Simulation summary

Ti2Ni2InBi [I-42d] by PET-OMat-S (machine-learned potential) => E_f -0.30 eV per atom
Ta3Ti2CN4 [P-6m2] by r2SCAN => calculated VBM–CBM gap 0.00 eV
Ti3Rh [Fm-3m] by PBEsol (remark: not the ground state) => E_f -0.37 eV per atom
Sr3BiBr3 [Pm-3m, No. 221] by SG4 (remark: without LO-TO splitting) => ω_max(Γ) 154 cm^-1
Sn3Si4C3 [Cm, No. 8] by HSE06 => calculated VBM–CBM gap 0.00 eV
KLuPo2 [P6_3/mmc, No. 194] by PET-MAD-S 1.6 (machine-learned potential) => average volume per atom 36.4 Å^3/atom
CaNiF6 [R-3], +4.5% uniaxial strain along [1-100] by LDA => calculated VBM–CBM gap 1.09 eV
HfPdAgGa [F-43m, No. 216], lattice parameters set to HfPdCuGa values by LDA => DOS within ~0.2 eV of E_F 0.339 states/eV per atom, average Fermi velocity 5.630 10⁵ m/s
Ti3In [P4/mmm, No. 123] by PBEsol => basal-plane resistivity due to electron-phonon scattering at 300 K 32.22 μΩ cm, phonon resistivity ρ_ph parallel to c at T = 300 K 47.90 μΩ cm, EPC constant λ 0.450, electron mean free path at 300 K 3.746 nm
CsRbLi2Te2 [P4mm, No. 99] by r2SCAN+D3(BJ)-ATM => calculated lowest direct bandgap 2.904 eV
Hf2GePtS8 [C2/m] by MACE-MPA-0 (machine-learned potential) (remark: without LO-TO splitting) => ω_max(Γ) 325 cm^-1
Sc2GeSe [R-3m, No. 166], [0001]–[1-100] shear strain: +3.38% by OFR2 => DOS within ~0.2 eV of E_F 0.182 states/eV per atom, average Fermi velocity 5.414 10⁵ m/s, total energy per atom referenced to zero strain 4.780 meV/atom, τ_shear 2.328 GPa
CaCo2SiSb [Fmm2, No. 42] by PBEsol => DOS within ~0.4 eV of E_F 0.661 states/eV per atom, frequency of the highest optical mode at Γ in the computed cell 395.1 cm^-1
ScAg2Si2 [I4/mmm] by PBEsol => average volume per atom 17.0 Å^3/atom
Pt2In2Sn [P-3m1, No. 164] by PBEsol => lowest optical-branch frequency at the BZ center (negative for an imaginary mode) 51.66 cm^-1, basal-plane resistivity due to electron-phonon scattering at 300 K 18.97 μΩ cm, phonon resistivity ρ_ph parallel to c at T = 300 K 53.36 μΩ cm, EPC constant λ 0.418, electron mean free path at 300 K 8.926 nm
Ge3C [R-3m, No. 166] by PBEsol => lowest optical-branch frequency at the BZ center (negative for an imaginary mode) 49.09 cm^-1
ordered Sn0.2Si0.8 [Imma, No. 74] by PBEsol (remark: without LO-TO splitting) => ω_max(Γ) 481 cm^-1
LiO [C2/m, No. 12], uniaxially strained by -1.2% along [010] by PET-OMat-S+D3(BJ) (machine-learned potential) => average volume per atom 8.6 Å^3/atom; vs experiment: unstrained LiO (P63/mmc): volume 8.47 Å³/atom (diffraction)
AgAuBr2Cl2 [P-1, No. 2] by r2SCAN+D3(BJ) => electron effective mass 0.94 m0
Hf2N [I4_1/amd, No. 141] by SevenNet-0 (machine-learned potential) => average volume per atom 15.9 Å^3/atom
Nb2RuCu [Fm-3m, No. 225] by HSE06 => average volume per atom 15.4 Å^3/atom
Ti4SnGeAs2Te4 [I-42m, No. 121] by HSE06+D3(BJ) => DOS within ~0.4 eV of E_F 0.306 states/eV per atom
MgRh2Si [Fm-3m, No. 225] by r2SCAN => DOS within ~0.2 eV of E_F 0.303 states/eV per atom, average Fermi velocity 4.850 10⁵ m/s, direction-averaged ω_p 4.662 eV, direction-averaged ρλ 17.78 10⁻¹⁶ Ω m²
γ-InSe [R3m, No. 160] by HSE06+D3 => calculated VBM–CBM gap 1.22 eV; vs experiment: band gap 1.32 eV (rhombohedral, indirect)